Simulation summary

Crystal  Symmetry  System  Method  Remark  Result  measured
ReAg₂Cl₆  R3̄  -  rVV10  not the ground state  lowest q = 0 optical phonon frequency ν_opt (minus sign if imaginary) 17.19 cm⁻¹  -
Pb2ZrSnO6  P4mm  -  PBEsol  -  electron effective mass 0.34 mₑ  -
HfWN₂  P6̄m2  +1.2% strain applied along the [0001] axis  PBEsol  -  average transverse strain -0.248 %  -
Ga₅AlN₆  Cm  (001) in-plane biaxial strain of -1.2%  GFN1-xTB (tight binding)  -  strain energy 2.043 meV atom⁻¹; average in-plane stress (tensile positive) -2.143 GPa  -
clinoenstatite (MgSiO3)  P21/c  -  PBEsol0  -  computed energy band gap 7.40 eV  MgSiO3 (enstatite, Pbca): band gap 8.8 eV (300 K, normal-incidence specular reflectance)
Mo₃VS₈  P6̄m2  (0001) in-plane biaxial strain of -4.5%  PBE+D3(BJ)  -  out-of-plane strain normal to (0001) 1.745 %  -
Rb₂KAsF₆  Fm3̄m  applied [001]–[110] shear of +0.75%  r2SCAN  -  computed energy band gap 4.98 eV  -
CuIn₃  Pm3̄m  -  PBEsol  -  cell volume per atom 21.0 Å3/atom  -
hexagonal delafossite copper scandium oxide  -  -  optB86b-vdW+U  -  cell volume per atom 12.8 Å3/atom  volume 12.77 Å³/atom (50 K, diffraction)
CsCu₃S₂  P3̄m1  -4.5% strain applied along the [11̄00] axis  WC  doubtful  electron effective mass 0.47 mₑ  -
BaPbHf₂O₆  Pmm2  -  HSE06@PBE  -  computed energy band gap 4.99 eV  -
barium aluminum tantalate (Ba₂AlTaO₆)  Fm3̄m  -  PBEsol  -  computed minimum direct band gap 3.603 eV  -
Li₂TaSbO₆  R3  -  MACE-MPA-0 (machine-learned potential)  without LO-TO splitting  highest-frequency Γ mode without LO–TO splitting 805 cm⁻¹  -
19H-carborundum  P3m1  -  PET-OMAD-S+D3(BJ) (machine-learned potential)  -  enthalpy of formation -0.31 eV per atom  SiC (phase not stated): formation enthalpy -65.3 kJ/mol (298 K, marked uncertain)
half-Heusler IrMnSb  -  (111) in-plane biaxial strain of +2.25%  PBEsol  -  cell volume per atom 18.7 Å3/atom  -
ZnIn2  I4/mcm  +1.6% uniaxial strain along [001]  PBE  -  cell volume per atom 23.1 Å3/atom  -